Calculated properties

| formula | space group | theory | V/N [Å³ per atom] | measured |
|---|---|---|---|---|
| Li2CdSiSe4 | Pna2_1 | r²SCAN | 24.4 | - |
| Mg2Zn | P6_3/mmc | r²SCAN | 19.5 | - |
| BaPbBiSbO6 | Pmn2_1 | r²SCAN | 16.0 | - |
| RbTl3Cr2V2Cl12 | Pm | r²SCAN | 25.8 | - |
| Ga8SbBr8Cl7 | P1 | rev-vdW-DF2 | 29.7 | - |
| Ba2In2Bi3 | C2/m | r²SCAN+rVV10 | 37.5 | - |
| Bi2In4S9 | P2_1/m | HSE06+D3 | 22.4 | volume = 23.40 Å³/atom (diffraction) |
| YZrBe2Si2 | P-3m1 | r²SCAN | 15.9 | - |
| Ho2SeS2 | C2/c | r²SCAN+rVV10 | 25.6 | - |
| NaPt2Cu3 | Cmmm | r²SCAN | 15.7 | - |
| La4AlTe3 | I4/mmm | r²SCAN | 34.2 | - |
| NaSnP | R3m | r²SCAN+rVV10 | 25.6 | - |